First-principles data

According to r2SCAN meta-GGA, monoclinic FeAsO4 [P2_1/c, monoclinic] has a formation energy per atom of -1.46 eV atom⁻¹. In experiments on FeAsO4 (P21/c), the formation enthalpy is -899 kJ/mol (298.15 K, calorimetry).

According to r2SCAN+rVV10, Cu2ZnGeTe4 [I-42m, tetragonal] has a formation energy per atom of -0.20 eV atom⁻¹.

At the HSE06 hybrid DFT level, Mn2Ti3O8 [C2/m, monoclinic] shows a formation energy per atom of -2.83 eV atom⁻¹.

According to r2SCAN meta-GGA, YMn2B6 [Immm, orthorhombic] has a formation energy per atom of -0.57 eV atom⁻¹.

At the r2SCAN meta-GGA level, CuIn3P2Te2 [P-4m2, tetragonal] shows a formation energy per atom of -0.36 eV atom⁻¹.

At the r2SCAN meta-GGA level, HfSn2O6 [P4_2/mnm, tetragonal] shows a formation energy per atom of -2.49 eV atom⁻¹.

According to r2SCAN meta-GGA, YVFe11 [Imm2, orthorhombic] has a formation energy per atom of -0.03 eV atom⁻¹.

According to r2SCAN meta-GGA, YTcI [R-3m] has a formation energy per atom of -0.86 eV atom⁻¹.

According to r2SCAN meta-GGA, NbZn2Ga [P4/mmm, tetragonal] has a formation energy per atom of -0.31 eV atom⁻¹.

At the r2SCAN meta-GGA level, beta-ZrNiH [Cmcm, orthorhombic] shows a formation energy per atom of -0.46 eV atom⁻¹.

According to HSE06 hybrid DFT, ordered ZnSe0.75S0.25 [P-43m, cubic] has a formation energy per atom of -0.89 eV atom⁻¹.

According to r2SCAN meta-GGA, C15 CaAl2 [Fd-3m] has a formation energy per atom of -0.36 eV atom⁻¹. In experiments on it, the formation enthalpy is -100 kJ/mol.

At the r2SCAN+rVV10 level, AgIn2AsSe2 [Cm, monoclinic] shows a formation energy per atom of -0.43 eV atom⁻¹.

According to DFT (PBEsol), TaCo3 [R-3m, rhombohedral] has a formation energy per atom of -0.28 eV atom⁻¹.

According to r2SCANh, BaPd3P2 [C2/m, monoclinic] has a formation energy per atom of -0.82 eV atom⁻¹.

According to r2SCAN meta-GGA, HfTiZnN [Cmcm, orthorhombic] has a formation energy per atom of -1.05 eV atom⁻¹.

According to r2SCAN+rVV10, RbSe4 [Pbcm, orthorhombic] has a formation energy per atom of -0.49 eV atom⁻¹.

At the HSE06+D3 level, ZrGeO3 [R-3, rhombohedral] shows a formation energy per atom of -2.42 eV atom⁻¹.

At the r2SCAN meta-GGA level, Tl2ZrSe3 [P2_1/m, monoclinic] shows a formation energy per atom of -1.07 eV atom⁻¹.

At the r2SCAN+U level, Ca3Fe3(AsO4)4 [P2_1/c, monoclinic] shows a formation energy per atom of -2.06 eV atom⁻¹.

According to r2SCAN meta-GGA, CaCoN [P42/mmc] has a formation energy per atom of -0.70 eV atom⁻¹.

According to r2SCAN+U, Na2MgGeO4 [P2/m, monoclinic] has a formation energy per atom of -2.23 eV atom⁻¹.

At the r2SCAN meta-GGA level, Dy7AlS5 [C2/m] shows a formation energy per atom of -1.78 eV atom⁻¹.

At the r2SCAN meta-GGA level, Ba3La4O9 [R3, rhombohedral] shows a formation energy per atom of -3.29 eV atom⁻¹.